Simulation summary

When rhombohedral ZnAuAlO₄ (R3m, #160) (at a pressure of 4 GPa) is calculated with PBEsol, the near-Fermi-level density of states (DOS, window half-width ≈ 0.2 eV) is 0.309 states/eV per atom.
When Pb2FeTaO6 (P4/mmm) (+2.4% biaxial strain in the (001) plane) is calculated with r2SCAN (remark: not the ground state), the near-Fermi-level density of states (DOS, window half-width ≈ 0.2 eV) is 0.039 states/eV per atom, the degree of spin polarisation around EF is -24.08 % and the maximum site-projected spin moment is 3.949 μ_B. In the lab, unstrained Pb2FeTaO6 (alloy, R3m) shows an ordered moment of 3.08 μB (for Fe, 10 K, neutron powder diffraction).
When trigonal InGa₂Bi₃ (P3m1, #156) is calculated with optB88-vdW, the near-Fermi-level density of states (DOS, window half-width ≈ 0.2 eV) is 0.139 states/eV per atom.
When orthorhombic chromium monoboride ((001)-plane biaxial strain: +1.6%) is calculated with PBEsol, the near-Fermi-level density of states (DOS, window half-width ≈ 0.2 eV) is 0.705 states/eV per atom, the avg. Fermi velocity vF is 3.281 10⁵ m/s, the strain energy per atom is 8.420 meV/atom and the mean biaxial stress (tension positive) is 10.10 GPa.
We ran WC on tetragonal RhNiAl₂ (P4/mmm, #123) (ε_[001] = +2.4%, uniaxial) and found that its near-Fermi-level density of states (DOS, window half-width ≈ 0.2 eV) is 0.420 states/eV per atom and its avg. Fermi velocity vF is 4.756 10⁵ m/s.
When orthorhombic cobalt monoboride (CoB) (Pnma, #62) (at a pressure of 20 GPa) is calculated with PBE (remark: doubtful), the near-Fermi-level density of states (DOS, window half-width ≈ 0.2 eV) is 0.155 states/eV per atom.
When rhombohedral HfNb₄C₂N₃ (R3m, #160) ((0001)-plane biaxial strain: +1.6%) is calculated with r2SCAN+rVV10, the near-Fermi-level density of states (DOS, window half-width ≈ 0.2 eV) is 0.360 states/eV per atom.
We ran PBEsol on RhCoAl2 (Fm-3m) and found that its near-Fermi-level density of states (DOS, window half-width ≈ 0.2 eV) is 0.401 states/eV per atom and its avg. Fermi velocity vF is 3.749 10⁵ m/s.
When orthorhombic ordered Zr₀.₅Ti₀.₅Si₂ (F222, #22) ((010)-plane biaxial strain: +0.8%) is calculated with r2SCAN, the near-Fermi-level density of states (DOS, window half-width ≈ 0.2 eV) is 0.334 states/eV per atom, the strain energy per atom is 2.464 meV/atom and the mean biaxial stress (tension positive) is 3.254 GPa.
When ZrTiNbN3 (Imm2) (-2.25% uniaxial strain along [100], other dimensions held) is calculated with PBE, the near-Fermi-level density of states (DOS, window half-width ≈ 0.2 eV) is 0.406 states/eV per atom, the strain energy per atom is 8.769 meV/atom and the applied uniaxial stress (σ > 0 for tension) is -11.42 GPa.
When hexagonal HfNb₃ (P-6m2, #187) is calculated with PBEsol, the near-Fermi-level density of states (DOS, window half-width ≈ 0.2 eV) is 1.347 states/eV per atom and the avg. Fermi velocity vF is 3.773 10⁵ m/s.
We ran LDA on hexagonal YNbSe₄ (P-6m2, #187) (fixed BiNbSe₄ cell) and found that its near-Fermi-level density of states (DOS, window half-width ≈ 0.2 eV) is 1.176 states/eV per atom.
When PbHgSeTe (P4/mmm) (at 2 GPa) is calculated with SCAN, the near-Fermi-level density of states (DOS, window half-width ≈ 0.2 eV) is 0.256 states/eV per atom and the avg. Fermi velocity vF is 7.350 10⁵ m/s.
When LuAu (Pm-3m) (on the lattice of MgAu) is calculated with AM05, the near-Fermi-level density of states (DOS, window half-width ≈ 0.2 eV) is 0.517 states/eV per atom and the avg. Fermi velocity vF is 7.160 10⁵ m/s.
When trigonal ordered Ge₁.₅Si₀.₅C (P3m1, #156) (at a pressure of 1 GPa) is calculated with LDA, the near-Fermi-level density of states (DOS, window half-width ≈ 0.2 eV) is 0.286 states/eV per atom.
When cubic RhAl₃ (Pm-3m, #221) (ε_[111] = +2%, uniaxial) is calculated with revTPSS, the near-Fermi-level density of states (DOS, window half-width ≈ 0.2 eV) is 0.308 states/eV per atom, the avg. Fermi velocity vF is 6.237 10⁵ m/s, the strain energy per atom is 2.522 meV/atom and the applied uniaxial stress (σ > 0 for tension) is 2.700 GPa.
We ran PBE on CrB-type YGe (Cmcm, #63) and found that its near-Fermi-level density of states (DOS, window half-width ≈ 0.2 eV) is 0.507 states/eV per atom and its avg. Fermi velocity vF is 4.571 10⁵ m/s.
When tetragonal Hf₂CS₂ (I4/mmm, #139) is calculated with LDA (remark: doubtful), the near-Fermi-level density of states (DOS, window half-width ≈ 0.2 eV) is 0.090 states/eV per atom.
When orthorhombic ZrTaTi₂Si₄ (Pmmm, #47) (at a pressure of 2 GPa) is calculated with r2SCAN, the near-Fermi-level density of states (DOS, window half-width ≈ 0.2 eV) is 0.494 states/eV per atom.
We ran PBEsol on orthorhombic TaW₅ (Cmmm, #65) and found that its near-Fermi-level density of states (DOS, window half-width ≈ 0.2 eV) is 0.390 states/eV per atom.
We ran LDA on B20 manganese monosilicide and found that its near-Fermi-level density of states (DOS, window half-width ≈ 0.2 eV) is 0.849 states/eV per atom, its degree of spin polarisation around EF is -22.54 % and its maximum site-projected spin moment is 0.785 μ_B. Experiment gives it an ordered moment of 0.4 μB (cubic B20, for Mn, 0 K).
When hexagonal Pd₆GeSi₂ (P-62m, #189) ((0001)-plane biaxial strain: +1%) is calculated with r2SCAN+rVV10, the near-Fermi-level density of states (DOS, window half-width ≈ 0.2 eV) is 0.199 states/eV per atom.
When hexagonal TaNb₂N₃ (P-6m2, #187) ((0001)-plane biaxial strain: +1.5%) is calculated with PBEsol, the near-Fermi-level density of states (DOS, window half-width ≈ 0.2 eV) is 0.113 states/eV per atom, the strain energy per atom is 11.30 meV/atom and the mean biaxial stress (tension positive) is 11.19 GPa.
When rhombohedral Cr₃FeSi₄ (R3, #146) is calculated with LAK, the near-Fermi-level density of states (DOS, window half-width ≈ 0.2 eV) is 0.295 states/eV per atom and the degree of spin polarisation around EF is -27.74 %.
We ran LDA on monoclinic ordered PtIrSi₀.₅Ge₁.₅ (Pm, #6) (fixed Pt₂Ni₂SiGe₃ cell) and found that its near-Fermi-level density of states (DOS, window half-width ≈ 0.2 eV) is 0.154 states/eV per atom.
When hexagonal TaVN₂ (P-6m2, #187) is calculated with PBEsol (remark: doubtful), the near-Fermi-level density of states (DOS, window half-width ≈ 0.2 eV) is 0.090 states/eV per atom.
We ran r2SCAN on rhombohedral PbSi₃CGe₃ (R3m, #160) (at a pressure of 1.5 GPa) and found that its near-Fermi-level density of states (DOS, window half-width ≈ 0.2 eV) is 0.130 states/eV per atom.
When orthorhombic Hf₂TiRuN₄ (Pmmm, #47) is calculated with PBE, the near-Fermi-level density of states (DOS, window half-width ≈ 0.2 eV) is 0.484 states/eV per atom, the shear modulus (VRH average) is 102.0 GPa, the isotropic Young's modulus in the Voigt–Reuss–Hill (VRH) scheme is 272.0 GPa, the VRH Poisson's ratio is 0.333, the longitudinal wave velocity of the polycrystalline aggregate is 6.156 km/s and the transverse acoustic velocity vT in polycrystalline form is 3.079 km/s.
When Ti4Si3Ge (P2/m) (-1.6% uniaxial strain along [001]) is calculated with PBEsol, the near-Fermi-level density of states (DOS, window half-width ≈ 0.2 eV) is 0.517 states/eV per atom, the strain energy per atom is 2.301 meV/atom and the applied uniaxial stress (σ > 0 for tension) is -2.819 GPa.
We ran PBE on WC-type niobium nitride ((10-10)-plane biaxial strain: -1.2%) and found that its near-Fermi-level density of states (DOS, window half-width ≈ 0.2 eV) is 0.118 states/eV per atom, its strain energy per atom is 7.257 meV/atom and its mean biaxial stress (tension positive) is -8.815 GPa.
When cubic VGa₃ (Pm-3n, #223) (at a pressure of 20 GPa) is calculated with PBE (remark: not the ground state), the near-Fermi-level density of states (DOS, window half-width ≈ 0.2 eV) is 0.781 states/eV per atom, the degree of spin polarisation around EF is 59.95 % and the maximum site-projected spin moment is 0.385 μ_B.
When Sr2TiMnO6 (P4/mmm) (on the lattice of Ca2TiMnO6) is calculated with PBEsol (remark: doubtful), the near-Fermi-level density of states (DOS, window half-width ≈ 0.2 eV) is 0.072 states/eV per atom and the degree of spin polarisation around EF is 97.86 %.